Calculated properties

| crystal | space group | case | method | remark | result | experiment |
|---|---|---|---|---|---|---|
| tetragonal LaZnAl | P4/nmm | Y-for-La substitution, 12.5% Y | r2SCAN | - | lattice constant a 4.311 Å; lattice constant c 7.482 Å; mean distance from the doped site to its 9 nearest neighbours 3.167 Å; change in volume per atom -1.468 % | - |
| SrAu2P | I-4m2 | (100) surface, 4.3 Å film | r2SCAN | - | density of states within about 0.2 eV of the Fermi level 0.455 states/eV per atom | - |
| rhombohedral CaSc2MoO6 | R3 | - | LDA | - | calculated widest gap near the Fermi level 2.652 eV; calculated gap between filled and empty levels 0.000 eV | - |
| Cd2ZnSe3 | P31m | (10-10) surface, 6.3 Å film | GW (G₀W₀@r2SCAN) | - | calculated band gap 3.84 eV | bulk Cd2ZnSe3 (alloy, P63mc): band gap 1.99 eV (295 K, photoluminescence) |
| monoclinic BaIrSO | P2_1/m | - | r2SCAN | - | volume 20.8 Å³ per atom | - |
| tetragonal MgPd2Ga | P4/mmm | neutral Ga-on-Pd antisite, 32-atom cell | PBEsol | - | density of states within about 0.4 eV of the Fermi level 0.369 states/eV per atom | - |
| rhombohedral Sb2S2Te | R-3m | - | rev-vdW-DF2 | without LO-TO splitting | highest zone-center phonon 249 cm⁻¹ | - |
| tetragonal La2Sc2In2O | I4/mmm | Ge-for-In substitution, 1 in 10 | r2SCAN-L | - | density of states within about 0.4 eV of the Fermi level 0.694 states/eV per atom | - |